First-principles data

We ran GGA-PBE on Bi2 O6 Sr1 in P$\bar{3}$1m and found that its ΔH$_{f}$ is -1.36 eV per atom.
When La1 Pt1 in Cmcm is calculated with HSEsol, the ΔH$_{f}$ is -1.24 eV per atom. Experiment gives it a formation enthalpy of -199 kJ/mol (298 K, high temperature calorimetry).
When Bi1 Cd1 Cl1 O2 in P2$_{1}$/m is calculated with r2SCANh, the calculated band gap is 4.12 eV.
When Ge1 In2 Li2 Se6 in Cc is calculated with GGA-PBEsol, the atomic volume is 25.4 Å³ per atom. Experiment gives it a volume of 25.68 Å³/atom (296 K, diffraction).
When Eu2 Ge2 O1 S6 Zn1 in P$\bar{4}$2$_{1}$m is calculated with PBE0, the atomic volume is 23.0 Å³ per atom.
When CsCl-type nitinol is calculated with vdW-DF3-opt2, the C33 is 187 GPa, the C44 is 47.8 GPa and the C66 is 47.8 GPa. When TiNi (Pm-3m) is measured, the C44 is 40 GPa (B2).
We ran OFR2 on rutile nickel fluoride in P4$_{2}$/mnm and found that its Ni spin moment is 1.64 Bohr magnetons. Experiment gives it an ordered moment of 2 μB (tetragonal, for Ni, 23 K).
When η-TiNi$_{3}$ in P6$_{3}$/mmc is calculated with RPBE, the unit cell dimension a is 5.153 angstrom and the lattice parameter c is 8.405 angstrom. In the lab, TiNi3 (P63/mmc) shows a = 5.093, c = 8.32 Å (DO24).
We ran PET-OMat (a learned potential that was trained on PBE), at its own relaxed structure and not DFT's on orthorhombic chromium monoboride and found that its ΔH$_{f}$ is -0.53 eV per atom. Measurements on it find a formation enthalpy of -75.4 kJ/mol (orthorhombic).
We ran r²SCAN on lithium gallium selenide in Pna2$_{1}$ and found that its unit cell dimension a is 6.883 angstrom, its cell parameter along the b axis is 8.274 angstrom and its lattice parameter c is 6.594 angstrom. Experimentally, it has a = 6.832, b = 8.237, c = 6.535 Å (diffraction, on the paper's own axes).
We ran MS2 on K2NiF4-type distrontium ruthenate and found that its incompressibility is 146 GPa.
When chromium hexacarbonyl in Pnma is calculated with RPBE (remark: it relaxed far from the starting structure), the unit cell dimension a is 13.217 angstrom, the cell parameter along the b axis is 12.301 angstrom and the lattice parameter c is 7.079 angstrom. In the lab, it shows a = 11.474, b = 10.894, c = 6.189 Å (11 K, diffraction, on the paper's own axes).
We ran HISS on H1 I3 O9 Sr1 in P2$_{1}$/c (structure relaxed at the r²SCAN level) and found that its calculated E$_{g}$ (direct) is 5.26 eV.
When defect chalcopyrite ZnGa2Se4 in I-4 is calculated with r2SCAN+rVV10, the ΔH$_{f}$ is -0.76 eV per atom.
We ran OFR2 on ottemannite tin sesquisulfide and found that its unit cell dimension a is 8.979 angstrom, its cell parameter along the b axis is 3.754 angstrom and its lattice parameter c is 14.048 angstrom. In the lab, it shows a = 8.878, b = 3.751, c = 14.02 Å (diffraction, on the paper's own axes).
We ran PBE+D3 on B1 potassium iodide and found that its C33 is 33.6 GPa, its C44 is 3.3 GPa and its C66 is 3.3 GPa. Experiment gives KI (Fm-3m) a C44 of 3.7 GPa (rocksalt).